Calculated properties

We ran DFT (PBEsol) on D022 zirconium trialuminide and found that its volume is 17 Å³/atom.

When tetragonal Zr$_{2}$TiHfO$_{8}$ [I$\bar{4}$2m, no. 121] is calculated with r2SCAN meta-GGA, the volume is 11 Å³/atom.

We ran DFT (PBEsol) on hexagonal SnSc$_{2}$CoO$_{6}$ [P$\bar{6}$m2, no. 187] and found that its volume is 12 Å³/atom.

In the lab, ZrO2 (Pca21) shows a volume of 11.28 Å³/atom (diffraction). We ran DFT (PBE) on ZrO2 [Pca21] and found that its volume is 12 Å³/atom.

We ran DFT-LDA on CrVS4 [P-6m2] (+0.75% biaxial strain in the (0001) plane) (remark: doubtful) and found that its volume is 15 Å³/atom.

When hexagonal NbP (niobium phosphide) [P$\bar{6}$m2, no. 187] is calculated with SCAN, the volume is 16 Å³/atom.

When monoclinic Al$_{2}$GaP$_{3}$ [Cc, no. 9] is calculated with PET-OMAD-S (machine-learned potential), the volume is 20 Å³/atom.

When LiNbF3 [R-3] is calculated with DFT (PBE), the volume is 11 Å³/atom.

When orthorhombic Si$_{3}$GeSn$_{2}$ [Imm2, no. 44] (+1% biaxial strain in the (001) plane) is calculated with DFT-LDA, the volume is 24 Å³/atom.

When orthorhombic Ti$_{3}$CaBa$_{2}$O$_{9}$ [Cmmm, no. 65] is calculated with rigid-ion Morse (force field), the volume is 12 Å³/atom.

We ran PET-OMat-S (machine-learned potential) on MnZrO3 [R-3] (-0.8% uniaxial strain along [1-100]) and found that its volume is 13 Å³/atom.

We ran SevenNet-l3i5 (machine-learned potential) on monoclinic Zn$_{3}$Mg$_{4}$O$_{7}$ [Cm, no. 8] (+1.5% uniaxial strain along [001]) and found that its volume is 10 Å³/atom.

We ran MACE-MPA-0 (machine-learned potential) on triclinic V$_{4}$AgLuO$_{12}$ [P$\bar{1}$, no. 2] and found that its volume is 16 Å³/atom.

When orthorhombic Zr$_{3}$N$_{2}$O$_{3}$ [Cmc2$_{1}$, no. 36] (-1% biaxial strain in the (100) plane) is calculated with MACE-MPA-0 (machine-learned potential), the volume is 15 Å³/atom.

We ran PET-OMat-S (machine-learned potential) on tetragonal AlYN$_{2}$ [P4/mmm, no. 123] and found that its volume is 12 Å³/atom.

Measurements on VTaO5 (Pnma) find a volume of 16.19 Å³/atom (diffraction). We ran vdW-DF-cx on monoclinic VTaO$_{5}$ [P2$_{1}$/m, no. 11] and found that its volume is 13 Å³/atom.

Experimentally, LuTaO4 (P2/c) has a volume of 11.92 Å³/atom (diffraction). When M'-lutetium tantalate [P2/c, no. 13] is calculated with SevenNet-0 (machine-learned potential) (remark: doubtful: this method may have relaxed the cell to another structure than the given one), the volume is 13 Å³/atom.

We ran MACE-MPA-0 (machine-learned potential) on rhombohedral Mg$_{5}$STe$_{4}$ [R3m, no. 160] and found that its volume is 32 Å³/atom.

We ran PET-OMAD-S (machine-learned potential) on rhombohedral AlIn$_{2}$Y$_{2}$N$_{5}$ [R$\bar{3}$m, no. 166] (+3% biaxial strain in the (0001) plane) and found that its volume is 13 Å³/atom.

We ran DFT (PBEsol) on matlockite-type SrFBr [P4/nmm, no. 129] and found that its volume is 21 Å³/atom.

When orthorhombic Zr$_{2}$GeSiO$_{8}$ [Imm2, no. 44] is calculated with SevenNet-l3i5 (machine-learned potential), the volume is 11 Å³/atom.

When monoclinic NiPt$_{2}$CoSi$_{4}$ [Pm, no. 6] (+2% uniaxial strain along [001]) is calculated with PET-OMat-S (machine-learned potential), the volume is 14 Å³/atom.

We ran DFT-LDA on monoclinic Ni$_{2}$PdCoGe$_{4}$ [Pm, no. 6] and found that its volume is 13 Å³/atom.

When rhombohedral Ba$_{10}$N$_{5}$ClBr$_{4}$ [R$\bar{3}$m, no. 166] (+1.5% uniaxial strain along [11-20]) is calculated with PET-OMAD-S (machine-learned potential), the volume is 28 Å³/atom.

Measurements on unstrained SiO2 (P3221) find a volume of 12.54 Å³/atom (diffraction). We ran non-SCC DFTB (tight binding) on alpha-quartz silica [P3$_{2}$21, no. 154] (-2% biaxial strain in the (0001) plane) and found that its volume is 12 Å³/atom.

We ran DFT (PBEsol) on cubic ZnNiZr$_{6}$ [Pm$\bar{3}$, no. 200] and found that its volume is 19 Å³/atom.

We ran SevenNet-0+D3(BJ) (machine-learned potential) on Ga8Se7S [P3m1] (-3.6% biaxial strain in the (0001) plane) and found that its volume is 23 Å³/atom.

In experiments on SrZrO3 (Pnma), the volume is 13.79 Å³/atom (diffraction). We ran rigid-ion Morse (force field) on orthorhombic perovskite strontium zirconate [Pnma, no. 62] and found that its volume is 14 Å³/atom.

We ran DFT (PBE) on Na6CTe [P-6m2] and found that its volume is 26 Å³/atom.

We ran DFT-LDA on filled skutterudite Ru$_{4}$CeP$_{12}$ and found that its volume is 15 Å³/atom.

We ran DFT (PBE) on monoclinic Al$_{3}$GaIn$_{2}$As$_{6}$ [Cm, no. 8] (+2% biaxial strain in the (010) plane) and found that its volume is 26 Å³/atom.

We ran DFT (PBEsol) on rhombohedral Si$_{5}$C$_{3}$Ge$_{2}$ [R3m, no. 160] (-0.5% biaxial strain in the (0001) plane) and found that its volume is 13 Å³/atom.